Calculated properties

Q: What does HISS give for SrRu2GeAs (I4mm) (remark: without LO-TO splitting)?
A: The ω_max(Γ) is 296 1/cm.

Task: estimate the optPBE-vdW result for CsRbAu2O4 (Amm2) (pressure: 3 GPa) (remark: doubtful: it relaxed to a cell whose proportions differ from the given one's by over 8%; without LO-TO splitting).
Answer: ω_max(Γ) 582 1/cm

Q: What does PET-MAD-S 1.6 (machine-learned potential) give for TiV3In2C2 (P3m1) (remark: without LO-TO splitting)?
A: The ω_max(Γ) is 659 1/cm.

Task: estimate the r2SCAN meta-GGA result for TaMo4 (I4/m) ((001)-plane biaxial strain: +1.2%) (remark: without LO-TO splitting).
Answer: ω_max(Γ) 255 1/cm

Q: What does r2SCAN meta-GGA give for fluorite CeO2 (+1.6% uniaxial strain parallel to [110]) (remark: without LO-TO splitting)?
A: The ω_max(Γ) is 438 1/cm.
When unstrained CeO2 (cubic fluorite, Fm-3m) is measured, the highest zone-centre phonon is 464 cm⁻¹ (ceramic, 300 K, Raman scattering).

Task: estimate the PET-OMat-S+D3(BJ) (machine-learned potential) result for MgCdZn2Te4 (P3m1) (remark: without LO-TO splitting).
Answer: ω_max(Γ) 282 1/cm

Task: estimate the DFT (PBEsol) result for Rb2ZrClI3Br2 (Cm) (remark: without LO-TO splitting).
Answer: ω_max(Γ) 298 1/cm

Task: estimate the SevenNet-l3i5 (machine-learned potential) result for LaRu2Ga2B (P4/mmm) (remark: without LO-TO splitting).
Answer: ω_max(Γ) 396 1/cm

Task: estimate the HSE06 hybrid DFT result for VW2CN2 (C2) (remark: without LO-TO splitting).
Answer: ω_max(Γ) 750 1/cm

Q: What does r²SCAN+D4 give for Cd2Mg2S3Se (Pmm2) (pressure: 3 GPa) (remark: without LO-TO splitting)?
A: The ω_max(Γ) is 393 1/cm.

Q: What does DFT (PBEsol) give for TeO3 (R-3c) ((10-10)-plane biaxial strain: -0.8%) (remark: without LO-TO splitting)?
A: The ω_max(Γ) is 795 1/cm.

Task: estimate the AM05 result for Mo2N (R-3m) (remark: without LO-TO splitting).
Answer: ω_max(Γ) 641 1/cm

Q: What does MACE-MPA-0 (machine-learned potential) give for MgCd3O4 (Pmmm) (remark: without LO-TO splitting)?
A: The ω_max(Γ) is 465 1/cm.

Q: What does SevenNet-l3i5+D3(BJ) (machine-learned potential) give for LiAg3TiSe4 (P-43m) (remark: without LO-TO splitting)?
A: The ω_max(Γ) is 264 1/cm.

Task: estimate the r2SCAN meta-GGA result for Al2B2AsBi3 (C2) (same cell size and shape as Ga2B2AsBi3) (remark: without LO-TO splitting).
Answer: ω_max(Γ) 545 1/cm

Task: estimate the r2SCAN meta-GGA result for AlB2-type HfB2 (P6/mmm) (+3% uniaxial strain parallel to [11-20]) (remark: without LO-TO splitting).
Answer: ω_max(Γ) 799 1/cm

Q: What does r²SCAN+D3(BJ) give for ZrOHI (R-3m) (same cell size and shape as ThOHI) (remark: without LO-TO splitting)?
A: The ω_max(Γ) is 837 1/cm.

Q: What does MACE-MPA-0+D3(BJ) (machine-learned potential) give for Hg3ZnTe4 (Amm2) (at 2 GPa) (remark: without LO-TO splitting)?
A: The ω_max(Γ) is 174 1/cm.

Q: What does HSE03 give for TiTaSb (I4/mmm) (remark: without LO-TO splitting)?
A: The ω_max(Γ) is 251 1/cm.

Task: estimate the DFT (PBEsol) result for K2Ag2SeTe (P-6m2) (remark: without LO-TO splitting).
Answer: ω_max(Γ) 170 1/cm

Q: What does r2SCAN meta-GGA give for Be6ZnS2Se5 (R3m) (remark: without LO-TO splitting)?
A: The ω_max(Γ) is 624 1/cm.

Task: estimate the DFT (PBEsol) result for Cd3HgTl4Cl4 (I-42m) ((001) plane strained biaxially by +2.4%, remaining dimensions unchanged) (remark: without LO-TO splitting).
Answer: ω_max(Γ) 107 1/cm

Q: What does HSE06 hybrid DFT give for Ta2CSb (P6_3/mmc) (remark: without LO-TO splitting)?
A: The ω_max(Γ) is 640 1/cm.

Q: What does DFT (PBEsol) give for Ga3B2As5 (R3m) (remark: without LO-TO splitting)?
A: The ω_max(Γ) is 642 1/cm.